First-principles data

formula, space group, case, theory, result, experiment
AgY₂Mg, -, "(110) film, about 10 Å thick, with copper in place of the outermost silver", MS-B86bl, density of states within about 0.2 eV of the Fermi level 0.977 states/eV per atom, -
rhombohedral Ti₃La₄O₁₂, "R3̄, no. 148", "substitutional manganese on the titanium site (MnTi) (site 2 of 2), substituted fraction x = 1/6", DFT (r2SCAN), theoretical widest gap near the Fermi level 2.654 eV; theoretical gap between filled and empty levels 2.654 eV, "undoped Ti3La4O12 (R-3): band gap = 3.9 eV (powder, diffuse reflectance)"
tetragonal Al₃MoTi₄, "P4/mmm, no. 123", "substitutional germanium on the aluminum site (GeAl) (site 2 of 3), substituted fraction x = 1/12", BEEF-vdW, density of states within about 0.4 eV of the Fermi level 0.786 states/eV per atom, -
hexagonal Bi₂Ta₃S₆, "P6₃/mcm, no. 193", "neutral sulfur-on-bismuth antisite (SBi), 44-atom supercell", DFT (r2SCAN), mean outward shift of the defect site's first shell of neighbours -0.266 Å; largest shift of a host atom 1.557 Å, -